{"compound": "TaSnTiSe6", "space_group": "P3m1, #156", "method": "HSE06+D3(BJ)", "computed bandgap [eV]": 0.00}
{"compound": "CuGaSeTe", "space_group": "I212121", "experimental value": "CuGaSeTe (I-42d): band gap = 1.4 eV (film, optical transmittance and reflectance)", "method": "PBE0+SOC", "computed bandgap [eV]": 1.68}
{"compound": "ZnBeSi2As4", "space_group": "I-42m, #121", "method": "HSE06", "computed bandgap [eV]": 1.15}
{"compound": "ordered SnSe0.5Te0.5", "space_group": "Pmmn, #59", "method": "HSE06", "computed bandgap [eV]": 0.00}
{"compound": "Sr4Sb2O", "space_group": "I4mm", "system": "+2% uniaxial strain along [001], other dimensions held", "method": "HSE06", "computed bandgap [eV]": 1.58}
{"compound": "Ga2ZnSeS3", "space_group": "Cm, #8", "method": "PBEsol+U", "computed bandgap [eV]": 1.60}
{"compound": "TaTlF6", "space_group": "R-3m, #166", "method": "DD-RSH-CAM", "computed bandgap [eV]": 9.11}
{"compound": "Ga3AgAs2Se2", "space_group": "P-4m2, #115", "system": "on the lattice of AgAl3As2Se2", "method": "r2SCAN0", "computed bandgap [eV]": 1.83}
{"compound": "B2PN", "space_group": "Amm2, #38", "method": "HSE06", "computed bandgap [eV]": 0.99}
{"compound": "LaPtSn", "space_group": "P-6m2", "system": "-3.6% biaxial strain in the (11-20) plane, other dimensions held", "method": "HSEsol", "computed bandgap [eV]": 0.00}
{"compound": "TiAgSn", "space_group": "F-43m", "method": "r²SCAN", "remark": "not the ground state", "computed bandgap [eV]": 0.00}
{"compound": "AlAgZr2", "space_group": "Pmmm, #47", "method": "r²SCAN", "computed bandgap [eV]": 0.00}